| compound | symmetry | case | theory | result |
|---|---|---|---|---|
| orthorhombic Sc$_{2}$SeS$_{2}$ | No. 70 | - | r2SCAN+rVV10 | volume 22.0 Å^3/atom |
| orthorhombic MgPt$_{5}$ | No. 65 | - | r2SCAN | magnetic moment 0.00 μ_B/atom |
| WO3 | P4/nmm | (001) surface | r2SCAN | ionization potential (IP) 7.93 eV |
| hexagonal LaPd$_{3}$In$_{2}$ | No. 191 | neutral Pd vacancy (VPd) | r2SCAN | change in net magnetic moment per vacancy 0.00 μB |
| (103) tetragonal Bi2ZnSr surface | I4/mmm, No. 139 | - | r2SCAN+rVV10 | electron work function 3.31 eV |
| rhombohedral Y$_{3}$InO$_{6}$ | No. 148 | - | PBEsol ΔSCF, scaled to measurement | predicted lowest Ce³⁺ 4f → 5d excitation energy 3.19 eV |
| PaCr2B6 | Immm | - | r2SCAN | formation enthalpy -0.61 eV per atom |
| orthorhombic Ca$_{3}$Au$_{3}$In | No. 62 | (511) surface plane | r2SCAN | E$_{surf}$ 0.82 J/m2 |
| rhombohedral MgGeF$_{6}$ | No. 148 | - | r2SCAN+rVV10 | magnetic moment 0.00 μ_B/atom |
| orthorhombic Zn$_{2}$NBr | No. 33 | (100) surface plane, atoms: as cut | r2SCAN+rVV10 | ionization energy (IE) calculated with a semilocal XC functional 5.79 eV; E$_{vac}$ − E$_{CBM}$ (semilocal DFT) 3.30 eV |
| monoclinic La$_{2}$Ga$_{6}$Al | No. 12 | without spin polarization | r2SCAN | density ρ 6.47 g/cm3; cohesive energy per atom 3.70 eV per atom; DOS at E$_{F}$ 0.263 per eV per atom |
| Sc4Pd3In | R-3m | neutral In vacancy | r2SCAN | change in net magnetic moment per vacancy 0.00 μB |